compound	space group	case	theory	remark	highest optical phonon frequency at Γ [cm^-1]	experiment
MoNbS4	P-6m2, No. 187	-	r2SCAN+rVV10	without LO-TO splitting	450	-
AlIn2As2Sb	Imm2, No. 44	under uniaxial strain of -2% in the [001] direction	DFT (LDA)	without LO-TO splitting	330	-
RhCd2	P4/mmm	-	WC	without LO-TO splitting	235	-
HgZn5STe5	Cm, No. 8	-	Stillinger-Weber (force field)	without LO-TO splitting	398	-
wurtzite gallium arsenide	-	(0001) plane strained biaxially by +3%	Tersoff (force field)	without LO-TO splitting	335	GaAs (P63mc): highest zone-centre phonon 267 cm⁻¹ (nanostructure, Raman scattering at room temperature)
Zr2CN	P4/mmm, No. 123	-	DFT-r2SCAN	without LO-TO splitting	512	-
Al2PAs	P-4m2, No. 115	at the lattice parameters of Ga2PAs	rev-vdW-DF2	without LO-TO splitting	400	-
In3AsSb2	Imm2	+1.5% uniaxial strain along [100], other dimensions held	MACE-MPA-0 (machine-learned potential)	without LO-TO splitting	194	-
MnTaC2	Amm2	-	PET-OMat-S (machine-learned potential)	without LO-TO splitting	765	-
AlGa2P3	I-4m2, No. 119	(001) plane strained biaxially by +0.75%	DFT-PBEsol	without LO-TO splitting	439	-
Ni2SiGe	Pmc21, No. 26	-	SevenNet-0 (machine-learned potential)	without LO-TO splitting	336	-
rutile tin dioxide	P42/mnm, No. 136	(110) plane strained biaxially by +1.2%	DFT-PBE	without LO-TO splitting	665	unstrained SnO2 (rutile, P42/mnm): highest zone-centre phonon 776 cm⁻¹ (B2g Raman)